Simulation summary

1. HfZr3O8 (I-42m): SCAN computed E_g 4.68 eV
2. ordered In0.5Ga0.5Te (I222, #23): PBE0@PBE (remark: doubtful: the step to a band edge, which was taken from another method's bands, may not hold here) computed E_g 1.08 eV
3. HfRu2IrO8 (Pmmm, #47), (100) biaxial strain, ε_∥ = +4.5%, ε_⊥ = 0: DFT-PBE computed E_g 0.00 eV
4. LiAlTi2O6 (Pmm2, #25): DFT-PBE computed E_g 3.05 eV
5. M'-YTaO4 (P2/c), started as Pc: DFT-PBE computed E_g 3.98 eV [experiment: optical gap 5.1 eV (at an unstated temperature, from absorption and luminescence, on a powder)]
6. ordered Sr0.5Ba0.5PbS3 (I-42m, #121): DFT-PBEsol computed E_g 0.00 eV
7. CaTiO3 (R3m): HSE06+D3(BJ)-ATM computed E_g 3.85 eV [experiment: CaTiO3 (Pnma): band gap 3.5 eV (powder)]
8. SrAl2ZrO6 (P4/mmm, #123): HSE06+D3(BJ)-ATM computed E_g 3.09 eV
9. ordered TiTa0.5Nb0.5Si4 (Cm, #8), uniaxially strained by +1% along [001]: DFT-PBEsol computed E_g 0.00 eV
10. ZrW3Si4 (Pmm2, #25), uniaxially strained by +1% along [010]: SCAN computed E_g 0.00 eV
11. Sc2CuS3Se (P-6m2), +1.5% uniaxial strain along [11-20]: PBE+D3(BJ) computed E_g 0.00 eV
12. rutile SnO2: DFT-PBEsol computed E_g 0.55 eV [experiment: band gap 3.7 eV (n-type)]